DFT results

monoclinic Ba₅O₂₁Si₈ (space group Cc)
functional: r2SCAN meta-GGA
mean atomic volume: 15.7 A^3/atom
lab value: Ba5O21Si8 (C2/c): volume 15.52 Å³/atom (diffraction)